Simulation summary

When neutral interstitial Cr (Crᵢ) in MgCrF₆ (P312, #149) (supercell of 24 atoms) is calculated with PBEsol+DMFT, the largest lasting moment of a d shell in the paramagnet is 2.940 μB and the largest instantaneous moment of a d shell is 3.019 μB. We ran DFT-r2SCAN on the (110) surface of Mg2ZnS2Se (Cmc21) (18.0 Å film) and found that its ionization potential is 6.64 eV. We ran r²SCAN+rVV10 on the (110) surface plane of Cs₂LiFeCl₆ (Fm3̄m, #225) (slab thickness = 10.6 Å) (remark: not the ground state) and found that its ionization potential is 6.68 eV. When a neutral Sn-on-Cd antisite defect (Sn_Cd) in Pb₂CdSnSe₄ (P2/m, #10) (relative to the pure elements, supercell of 32 atoms) is calculated with revTPSS (remark: doubtful: it includes the strain energy of another functional's geometry), the formation energy is -0.09 eV. We ran DFT-r2SCAN on a 2D slab of Ta₃WSe₈ and found that its density of states within about 0.4 eV of the Fermi level is 0.426 states/eV per atom. When the (100) surface of Cs2VOF5 (I4mm) (6.2 Å film) is calculated with optPBE-vdW (remark: doubtful: it includes the strain energy of another functional's geometry), the surface energy is 0.24 J/m². Experimentally, bulk TeO3 (VF3-type rhombohedral (phase I, beta-TeO3), R-3c) has a band gap of 3.25 eV (powder). When a sheet of TeO3 (C2/m) (3 layers) is calculated with N12-SX, the computed band gap is 4.38 eV. When a 2D slab of Sn₂Ge₂S₃Se₅ (Pm, #6) (1-layer-thick film) is calculated with HSE06+D3, the cleavage energy is 0.22 J/m². We ran MACE-MPA-0 (machine-learned potential) on a Si dopant on a Ga site (Si_Ga) in Mg₈Ga (I4/mmm, #139) (sublattice concentration 1/8) and found that its substitution energy is 0.61 eV. We ran DFT-r2SCAN on the (100) surface plane of MnCoGa (I4mm, #107) (slab thickness = 7.4 Å) and found that its net magnetic moment is 1.71 μB per atom. We ran SCAN+rVV10 on a Si dopant on a Se site (Si_Se) (3-fold site) in Bi₂Se₃O₁₀ (C2/c, #15) (sublattice concentration 1/6) (remark: doubtful: it includes the strain energy of another functional's geometry) and found that its substitution energy is -4.91 eV. When Cd₂Hg₂SSe₃ (Amm2, #38) is calculated with LAK (remark: doubtful: it includes the strain energy of another functional's geometry), the energy of mixing from Cd4SSe3 and Hg4SSe3 in the Amm2 structure is 4.027 meV/atom.